According to vdW-DF-cx, Sn5O6 in P21/c has a calculated energy gap of 1.69 eV.
At the r2SCAN meta-GGA level, Pb$_2$MgSn$_2$Te$_5$ in No. 99 (using the Pb$_2$CdSn$_2$Te$_5$ cell parameters) shows a calculated energy gap of 0.00 eV.
At the LAK level, Ta$_3$VC$_4$ in No. 12 (chemically ordered, R$\bar{3}$m) shows a calculated energy gap of 0.00 eV.
According to HSE06@PBE, Sr$_2$ZrSnO$_6$ in No. 87 (using the Sr$_2$ZrPbO$_6$ cell parameters) has a calculated energy gap of 5.60 eV.
At the r2SCAN meta-GGA level, ZnCd$_2$F$_2$Br$_4$ in No. 139 shows a calculated energy gap of 2.56 eV.
At the DFT-LDA level, TlAgSe in No. 123 (under 15 GPa) shows a calculated energy gap of 0.00 eV.
At the r2SCAN meta-GGA level, Zn$_5$HgS$_3$Te$_3$ in No. 156 shows a calculated energy gap of 0.47 eV.
According to r2SCAN meta-GGA, Ti$_4$CN$_3$ in No. 65 (-2% (001) biaxial strain) has a calculated energy gap of 0.00 eV.
According to revPBE, ordered Ge$_{0.125}$Si$_{0.875}$C in No. 160 has a calculated energy gap of 1.69 eV.
According to DFT-LDA, Hf$_2$ZrSSe$_5$ in No. 156 (under biaxial strain of +1.6% in the (0001) plane, other dimensions fixed) has a calculated energy gap of 0.20 eV.
According to r2SCAN+D3(BJ), wurtzite AlSb in P63mc (+0.75% biaxial strain in the (0001) plane) has a calculated energy gap of 1.29 eV. Experimentally, unstrained AlSb (F-43m) has a band gap of 1.6 eV (300 K).
At the WC level, ZrPtSe4 in P-3m1 shows a calculated energy gap of 0.00 eV.
At the DFT-LDA level, YIn$_4$N$_5$ in No. 71 shows a calculated energy gap of 0.00 eV.
According to PBE0@PBE, orthorhombic potassium niobium oxide (+3% shear, axes [001] and [010]) has a calculated energy gap of 4.55 eV.
According to GGA-PBE, Ta$_3$VO$_{10}$ in No. 6 has a calculated energy gap of 1.44 eV.
According to GGA-PBEsol, CdSn$_2$O$_5$ in No. 63 (using the ZnSn$_2$O$_5$ cell parameters) has a calculated energy gap of 0.56 eV.
According to GFN1-xTB (tight binding), ordered Si$_{3.5}$Ge$_{1.5}$C$_2$ in No. 44 (+1.5% (001) biaxial strain) has a calculated energy gap of 0.00 eV.
At the DFT-LDA level, caesium peroxide in No. 71 shows a calculated energy gap of 1.84 eV.
According to r2SCAN meta-GGA, antifluorite dimagnesium stannide in No. 225 has a calculated energy gap of 0.18 eV. Experimentally, it has a band gap of 0.21 eV (antifluorite, 298 K).
According to GW (G₀W₀@PBE), SnGeSe2 in Pmc21 (+1% biaxial strain in the (001) plane) has a calculated energy gap of 0.96 eV.
According to PBEsol0, anatase (titania) (relaxed from anatase) has a calculated energy gap of 4.32 eV. When TiO2 (I41/amd) is measured, the band gap is 3.2 eV (anatase, bulk value).
At the GGA-PBEsol level, CuFe5Se6 in P-3m1 (-3% uniaxial strain along [11-20], other dimensions held) shows a calculated energy gap of 0.00 eV.
At the GGA-PBEsol level, Mg$_6$SnS$_4$Te$_3$ in No. 71 (-0.5% (001) biaxial strain) shows a calculated energy gap of 0.00 eV.
At the GW (G₀W₀@PBE) level, magnesium germanium nitride in No. 156 shows a calculated energy gap of 1.34 eV. As measured, MgGeN2 (Pna21) has a band gap of 4.28 eV (film, optical transmittance).